With DFT-r2SCAN, we obtain for Cs3Rb5Se4 (cesium rubidium selenide) in Pm, #6 a volume of 41.7 Å³/atom.
With MACE-MPA-0 (machine-learned potential), we obtain for CdCoOS in P4/nmm, #129 (remark: doubtful: it relaxed to a cell whose proportions differ from the given one's by over 8%; without LO-TO splitting) a top optical phonon of 363 cm-1.
Calculations on SSeSn5Te3 in Cm, #8 with DFT-PBEsol yield a lowest optical phonon at the zone centre (negative if imaginary) of 25.32 cm⁻¹.
Calculations on Zn2Hg3Te5 (zinc mercury telluride) in I-4m2, #119 with HLE16 yield a mean electron mass of 0.05 m_e.
Calculations on TaCu3 in P-6m2 with DFT-r2SCAN yield a volume of 13.6 Å³/atom.
With MS2, we obtain for InAlBP3 in P3m1 (on the lattice of InAlBAs3) a calculated band gap of 0.55 eV.
Calculations on the Cu-Ta-Al compound CuTaAl6 in P4/mmm, #123 with EAM (force field) (remark: without LO-TO splitting) yield a top optical phonon of 294 cm-1.
Calculations on As3Ga2In2Sb in Fmm2, #42 with DFT-PBEsol yield an energy of formation of -0.18 eV/atom.
Calculations on Li5VO5 in C2/m with PET-OMAD-S+D3(BJ) (machine-learned potential) yield a shear modulus (Hill average) of 73.61 GPa, a Young's modulus (Hill average) of 181.7 GPa, a Poisson's ratio (Hill average) of 0.234, a longitudinal speed of sound in a polycrystal of 8.420 km/s, a transverse speed of sound in a polycrystal of 4.959 km/s and an elastic Debye temperature of 806.4 K.
Calculations on the Y-Ni-Cu compound Y2NiCu in Amm2, #38 with DFT-HSE06 yield a calculated band gap of 0.00 eV.
Calculations on In3GaAs4 in P-4m2 (+0.75% biaxial strain in the (110) plane) with BEEF-vdW yield a volume of 28.9 Å³/atom.
Calculations on Cu2SnS3 (copper tin sulfide) in Imm2, #44 with r2SCAN+SOC yield a density of states within about 0.2 eV of the Fermi level of 0.043 states/eV per atom.
With r2SCANh, we obtain for Br3Si in R-3, #148 a calculated smallest direct gap of 5.402 eV.
Calculations on the Sc-Pd-Ag compound Sc2PdAg in Immm, #71 with DFT-r2SCAN yield a lattice constant a of 4.729 Å, a lattice constant b of 4.734 Å, a lattice constant c of 6.735 Å, a density of 6.701 g/cm³, a mean distance to the nearest neighbour of 2.903 Å and a mean distance from Ag to its 8 nearest neighbours of 2.904 Å.
With DFT-r2SCAN, we obtain for BaLa2ZnSe5 (barium lanthanum zinc selenide) in I4/mcm, #140 (constrained to the BaLa2ZnS5 lattice) (remark: without LO-TO splitting) a top optical phonon of 292 cm-1.
With DFT-r2SCAN, we obtain for the V-Fe compound VFe in C2/c, #15 (remark: doubtful) a volume of 12.4 Å³/atom. In the lab, VFe (Pm-3m) shows a volume of 12.32 Å³/atom (diffraction).
With AK13, we obtain for Ga2Te3 in I41md (on the lattice of In2Te3) a calculated smallest direct gap of 1.691 eV.
With DFT-PBEsol, we obtain for the Zr-Au-In compound Zr4AuIn3 in P4/mmm, #123 an elastic constant C33 of 161.2 GPa, an elastic constant C44 of 87.08 GPa, a Poisson's ratio (Hill average) of 0.293, a longitudinal speed of sound in a polycrystal of 4.493 km/s, a transverse speed of sound in a polycrystal of 2.430 km/s and an elastic Debye temperature of 294.4 K.
Calculations on 3R-S2W in R3m, #160 with r2SCAN+D3(BJ) yield a lowest optical phonon at the zone centre (negative if imaginary) of 299.8 cm⁻¹, a mean lattice thermal conductivity at 300 K of 132.4 W/(m K), a lattice thermal conductivity across the c axis at 300 K of 196.7 W/(m K) and a mean lattice thermal conductivity at 300 K with a single isotope of each element of 183.7 W/(m K). Experiment gives S2W (P63/mmc) a thermal conductivity of 53 W/(m K) (bilayer) and a thermal conductivity of 124 W/(m K) (in the basal plane, 295 K).
Calculations on the Sc-Hf-Au compound ScHfAu2 in Fm-3m, #225 with PET-OMat-S (machine-learned potential) yield an elastic constant C44 of 43.54 GPa, a Poisson's ratio (Hill average) of 0.382, a longitudinal speed of sound in a polycrystal of 3.559 km/s, a transverse speed of sound in a polycrystal of 1.553 km/s and an elastic Debye temperature of 193.4 K.
Calculations on TiN (titanium nitride) ((111) in-plane biaxial strain of -1.2%) with LAK yield a volume of 9.6 Å³/atom. Experimentally, unstrained TiN (Fm-3m) has a volume of 9.49 Å³/atom (diffraction).
Calculations on Cd4Se2Te3Zn in R3m, #160 (constrained to the Hg4ZnSe2Te3 lattice) with DFT-HSE06 yield a calculated band gap of 0.96 eV.
Calculations on C54 TiGe2 in Fddd (-0.5% uniaxial strain along [001]) with PET-OMAD-S (machine-learned potential) yield a volume of 15.4 Å³/atom. In the lab, unstrained TiGe2 (Fddd) shows a volume of 15.97 Å³/atom (diffraction).
With DFT-PBEsol, we obtain for CrSi2 in I4/mmm (remark: without LO-TO splitting) a top optical phonon of 492 cm-1. Experiment gives CrSi2 (P6222) a highest zone-centre phonon of 456 cm⁻¹ (the highest Raman-active mode, at 295 K, by Raman spectroscopy, on a single crystal).
Calculations on Hf2Zr3NbN6 in P-6m2 with r2SCAN+rVV10 (remark: doubtful: it includes the strain energy of another functional's geometry) yield an energy of formation of -1.89 eV/atom.
Calculations on Y2RuNiZn in Imm2 (-1% biaxial strain in the (001) plane) with DFT-r2SCAN yield a longest distance from Zn to its first shell of neighbours of 2.610 Å and a strain normal to the (001) plane of 0.962 %.
Calculations on the Ta-Zr-Cr-Mo compound TaZrCrMo3 in R3m, #160 with MS-PBEl yield a calculated band gap of 0.00 eV.
With B3LYP, we obtain for CMgN2 in P63/mmc, #194 (uniaxial strain ∥ [1-100]: -2.4%) a calculated band gap of 5.26 eV.
Calculations on CLaMo2Si2 in P4/mmm, #123 (uniaxial strain ∥ [110]: +0.8%) with DFT-HSE06 (remark: without LO-TO splitting) yield a top optical phonon of 521 cm-1.
Calculations on LaAuZnGa2 in I-4m2 with DFT-PBEsol yield a density of states within about 0.2 eV of the Fermi level of 0.372 states/eV per atom, a shear modulus (Hill average) of 39.44 GPa, a Young's modulus (Hill average) of 103.8 GPa, an elastic constant C11 of 149.8 GPa, an elastic constant C12 of 45.15 GPa and an elastic constant C13 of 78.35 GPa.
Calculations on RbAgCdTe2 (rubidium silver cadmium telluride) in I-4m2, #119 with PET-MAD-S 1.6+D3(BJ) (machine-learned potential) yield an elastic constant C44 of 7.68 GPa, a Poisson's ratio (Hill average) of 0.333, a longitudinal speed of sound in a polycrystal of 2.497 km/s, a transverse speed of sound in a polycrystal of 1.250 km/s and an elastic Debye temperature of 132.4 K.
Calculations on GaAlTe2 (gallium aluminum telluride) in P-6m2, #187 with PET-OMAD-S+D3(BJ) (machine-learned potential) yield a volume of 28.2 Å³/atom.